DFT results

compound	space group	case	theory	remark	result	expt.
Ga3AlP3As	R3m	-1.5% biaxial strain in the (11-20) plane	DFT-PBEsol	-	unit-cell parameter a 3.853 Å; lattice constant c 37.54 Å; mass per unit volume 4.121 g/cm³; ⟨d_NN⟩ 2.344 Å; minimum distance from As to its nearest neighbors 2.390 Å; distance from As to its farthest first-shell neighbor 2.421 Å	-
CoAl3	Pm-3m	+3% uniaxial strain along [111]	DFT-PBE	without LO-TO splitting	ω_max(Γ) 421 1/cm	-
SiO2	P6222	-	DFT-r2SCAN	doubtful: it includes the strain energy of another functional's geometry	total energy with respect to the I4/mmm structure -8.59 meV atom⁻¹	-
ordered Hf0.5Zr0.5S2	-	2D slab, biaxial strain ε_∥ = +1.5%	MS2	-	ionization energy 6.84 eV	-
B5NP4	Cm	-3% uniaxial strain along [010]	HSE06@PBE	-	computed smallest direct gap 1.854 eV	-
MgZnO2	R-3m	+2.4% shear strain between [11-20] and [1-100]	DFT-PBE	-	⟨d_NN⟩ 2.125 Å; minimum distance from Mg to its nearest neighbors 2.108 Å; distance from Mg to its farthest first-shell neighbor 2.155 Å	-
Cd2Zn6S5Se3	No. 156	biaxial ε_∥ = +0.5%, (11-20) plane	DFT-PBEsol	-	unit-cell parameter a 3.937 Å; lattice constant c 26.14 Å; mass per unit volume 4.824 g/cm³; ⟨d_NN⟩ 2.382 Å; minimum distance from Se to its nearest neighbors 2.430 Å; distance from Se to its farthest first-shell neighbor 2.614 Å	-
WRu	No. 123	-	DFT-PBEsol	-	cell volume per atom 14.6 Å³/atom	-
B2 YZn	Pm-3m	-	DFT-PBEsol	-	unit-cell parameter a 3.519 Å; mass per unit volume 5.881 g/cm³; ⟨d_NN⟩ 3.047 Å	a = 3.577 Å
NiCrO4	Cmcm	-	DFT-r2SCAN	-	maximum atom-resolved spin moment 1.585 μ_B	-
ordered FeS0.5Se0.5	No. 11	-3% [100] uniaxial strain, lateral dimensions fixed	DFT-PBEsol	-	net spin moment 0.01 μ_B/atom	-
HfVC	No. 156	-	MACE-MPA-0 (machine-learned potential)	without LO-TO splitting	ω_max(Γ) 472 1/cm	-